Measurements on GeTe (R3m) find a shear modulus of 20 GPa (resonant ultrasound spectroscopy at room temperature) and a Young's modulus of 50.9 GPa (resonant ultrasound spectroscopy at room temperature). At the PBEsol level, rhombohedral GeTe shows a G_VRH of 33.41 GPa, a polycrystalline Young's modulus (Hill) of 80.18 GPa, a C11 of 106.6 GPa, a C12 of 18.86 GPa and a C13 of 26.35 GPa.
According to MEAM (force field), the Co-Cu compound Co2Cu in P-3m1, #164 (+3% biaxial strain in the (0001) plane) has a V/N of 12 Å3/atom.
According to PBEsol, the titanium molybdenum silicide TiMoSi4 in Amm2, #38 has a V/N of 14 Å3/atom.
As measured, unstrained BN (hexagonal, P63/mmc) has a band gap of 6.4 eV (approximate). According to LDA, h-BN (-3% biaxial strain in the (0001) plane) has a computed band gap Eg of 3.6 eV.
As measured, unstrained CdTe (sphalerite, F-43m) has a band gap of 1.5 eV (at Γ). According to LDA, the cadmium telluride CdTe (+0.5% uniaxial strain along [001]) has a computed smallest direct gap of 0.393 eV.
According to PBEsol, the magnesium copper lead telluride MgCu2PbTe4 in I-4, #82 has a D(E) averaged from about 0.2 eV below to about 0.2 eV above EF of 0.428 states/eV per atom.
According to PBE, the titanium vanadium oxide TiVO4 in Cmmm, #65 has a D(E) averaged from about 0.2 eV below to about 0.2 eV above EF of 0.466 states/eV per atom, a near-EF spin polarization of 99.31 % and a maximum local spin moment of 0.918 μB.
According to MACE-MPA-0 (machine-learned potential), CsRbCl8 in Pc (+0.75% biaxial strain in the (100) plane) has a V/N of 35 Å3/atom.
According to LDA, C1 Pb1 Sn1 Ti1 in Pmm2, #25 (at 3 GPa) has a D(E) averaged from about 0.2 eV below to about 0.2 eV above EF of 0.547 states/eV per atom.
According to GFN1-xTB (tight binding), Si4Ge3C in P-43m (+3% biaxial strain in the (001) plane, other dimensions held) has a DOS(EF) of 0.102 states/eV per atom, a strain energy Es of 22.39 meV per atom and a mean in-plane stress σ∥ (positive = tensile) of 5.705 GPa.
According to PBE, the barium manganese rhenium antimonide Ba2MnReSb4 in I-4m2, #119 has a cell parameter a of 4.338 angstrom, a c-axis length of 24.99 angstrom, a mass density of 7.083 g/cm3, a nearest-neighbor distance averaged over all atoms of 3.002 angstrom, a shortest Re–neighbor distance in the first coordination shell of 2.691 angstrom and a longest Re bond length in the first coordination shell of 2.691 angstrom.
According to PBE, Co4 Ge1 Si1 in P-6m2, #187 has a V/N of 11 Å3/atom.
According to PBE, Bi in Im-3m has a DOS(EF) of 0.690 states/eV per atom and an average Fermi velocity of 13.18 10⁵ m/s.
According to MACE-MPA-0 (machine-learned potential), the tantalum niobium sulfide Ta3NbS10 in Pmm2, #25 has a lowest ω_opt(Γ) (< 0 if imaginary) of -119.2 cm^-1.
Experimentally, GaTe (monoclinic, C2/m) has a density of 5.44 g/cm³. At the PBE level, rock-salt GaTe in Fm-3m shows a mass density of 6.380 g/cm3, a nearest-neighbor distance averaged over all atoms of 2.950 angstrom, a cell parameter a of 5.901 angstrom and a mean Te-site bond distance (CN = 6) of 2.950 angstrom.
According to PBEsol, Ge9 Si2 Sn1 in Cm, #8 (+1.5% uniaxial strain along [010]) has a strain energy Es of 1.918 meV per atom and a uniaxial stress (tension positive) of 1.784 GPa.
At the PBE level, the La-Mn-Rh compound LaMn2Rh in Ama2, #40 shows an E_form of -0.1 eV atom⁻¹.
Experimentally, unstrained BaTiO3 (R3m) has a volume of 12.83 Å³/atom (diffraction). At the PBE level, the barium titanium oxide BaTiO3 in I4/m, #87 (-1% biaxial strain in the (001) plane) shows a V/N of 15 Å3/atom.
At the PBEsol level, YAl4BN6 in P3m1 shows a mass density of 3.741 g/cm3, a nearest-neighbor distance averaged over all atoms of 1.839 angstrom, a cell parameter a of 3.121 angstrom, a c-axis length of 15.35 angstrom and a mean Y-site bond distance (CN = 4) of 2.142 angstrom.
According to r²SCAN, Mg1 S1 Te5 Zn5 in P3m1, #156 (on the lattice of CdZn5STe5) has an incompressibility of 48 GPa.
According to PBE+D3(BJ), the hafnium zirconium tantalum telluride HfZrTa2Te8 in P2/m, #10 (-1.2% uniaxial strain along [010]) has a D(E) averaged from about 0.4 eV below to about 0.4 eV above EF of 0.479 states/eV per atom, a strain energy Es of 1.076 meV per atom and a uniaxial stress (tension positive) of -1.100 GPa.
According to rev-vdW-DF2, Ge4 S1 Se3 in P-1, #2 has an E_form of -0.3 eV atom⁻¹.
According to PBEsol, a sheet of HfSSe (+2.4% biaxial strain in its plane) has a lowest ω_opt(Γ) (< 0 if imaginary) of 109.7 cm^-1.
At the SevenNet-0 (machine-learned potential) level, the cadmium indium aluminum oxide CdInAlO4 in R3m, #160 shows a C44 of 24.62 GPa, a Hill-averaged Poisson ratio of 0.390, a polycrystalline longitudinal sound velocity of 5.701 km s⁻¹, a transverse acoustic velocity vT in polycrystalline form of 2.426 km s⁻¹ and a ΘD (elastic) of 349.6 K.